Calculated properties

## Sn2NiF6 (P-3)
r2SCAN+U+rVV10 results
hole mass (in the ab plane): 15 m_e
hole mass (along c): 2.0 m_e

## PuRbTeCl2 (Cmcm)
HSE results
calculated least direct gap: 1.18 eV

## MnCo3La4O12 (P-1)
r2SCAN+U results
hole mass (at 9° from the normal to the bc plane): 0.28 m_e
hole mass (at 9° from b): 0.48 m_e
hole mass (at 2° from the normal to the ab plane): 1.9 m_e

## CaBeSiO4 (Cm)
r²SCAN results
energy of formation: -3.13 eV/atom

## Zn2Ni3 (R-3m)
r²SCAN results
interband ε2 (3 eV): 8.5
interband ε2 (5 eV): 9.0

## SnInAgMg (Cm)
r²SCAN results
width of hyperbolic range: 0.00 eV
mean interband ε2 from 800 to 2500 nm: 45

## Föppl-structure lithium peroxide
r²SCAN results
shear modulus: 57.3 GPa
Young's modulus: 139 GPa
Poisson ratio: 0.21
density: 2.39 g/cm³
hydrostatic bulk modulus: 81.0 GPa
universal anisotropy index: 0.51
experiment: density 2.31 g/cm³, bulk modulus 94.77 GPa (powder, synchrotron XRD in a diamond anvil cell to 57 GPa)

## SnSc5Ge2 (I4/mcm)
r²SCAN results
mean Bader basin volume (Sc): 13.7 Å³
mean Bader basin volume (Sn): 41.3 Å³
mean Bader basin volume (Ge): 29.6 Å³

## Zn15Au2Hf2 (R-3m)
r²SCAN results
interband ε2 (3 eV): 23
interband ε2 (5 eV): 6.8

## Mn2Ge (I4/mmm)
r²SCAN results
shear modulus: 49.3 GPa
Young's modulus: 124 GPa
Poisson ratio: 0.26
density: 6.82 g/cm³
hydrostatic bulk modulus: 84.9 GPa
universal anisotropy index: 0.69

## LaPt2Al4 (Pnma)
r²SCAN results
elastic constant (C11): 192 GPa
elastic constant (C12): 77.8 GPa
elastic constant (C13): 82.8 GPa
elastic constant (C22): 211 GPa
elastic constant (C23): 82.7 GPa
elastic constant (C33): 156 GPa

## lithium niobate (P4mm)
r2SCAN+SOC results
valence spin splitting: 0.00 meV
conduction spin splitting: 0.00 meV

## Mo2CoSb2O10 (C2/c)
r2SCAN+U results
hole mass within layers: 2.8 m_e
hole density of states mass: 2.0 m_e
effective density of valence states at 300 K: 7e+19 per cm³
distance to the next valence band of its spin: 0.00 eV
distance to the valence top of the other spin: 0.05 eV

## In3AsSe2S (Pmn21)
r2SCAN+rVV10 shifted to the HSE06 gap results
calculated onset above band gap: 0.43 eV
onset of direct absorption at 10 per μm: 2.81 eV
direct absorption at 589 nm: 5.2 per μm
efficiency of an ideal solar cell 0.5 μm thick by direct absorption: 21.8 %

## PuB4O8 (C2/c)
r²SCAN results
magnetisation: 0.42 T

## Fe2Ca2Si2N (C2/m)
r²SCAN results
net moment: 0.00 μB/atom

## InZr4PN2 (P-6m2)
r²SCAN results
energy of formation: -1.44 eV/atom

## Zn3Cu8Ni (Pm)
r²SCAN results
mean Bader charge (Ni): -0.18 e
mean Bader charge (Cu): -0.04 e
mean Bader charge (Zn): 0.18 e

## WNdBa2O6 (C2/m)
HSE results
remark: 4f moments left out
sizes of the largest moments within atomic spheres (W): 0.40 μB

## NaLaGa4 (P-6m2)
r²SCAN results
absorption of a small sphere in water (400 to 700 nm): 11 μm²/μm³
absorption of a small sphere in water (700 to 1350 nm): 2.1 μm²/μm³

## C20H18Br4Cl2I2N2O2 (P-1)
r2SCAN+rVV10 results
energy of formation: -0.10 eV/atom

## AlCoFeSi (Pmmm)
r²SCAN results
nearest neighbours (Co–Al): 2.40 Å
nearest neighbours (Fe–Si): 2.40 Å

## GaPTeSe3 (P1)
HSE results
calculated least direct gap: 2.09 eV
calculated band gap with spin-orbit coupling: 1.60 eV
calculated least direct gap with spin-orbit coupling: 2.09 eV

## C22H24N2O18 (P-1)
r2SCAN+rVV10 results
nearest neighbours (H–O): 0.98 Å
nearest neighbours (H–N): 1.03 Å
nearest neighbours (C–H): 1.08 Å
nearest neighbours (C–O): 1.22 Å
nearest neighbours (C–C): 1.39 Å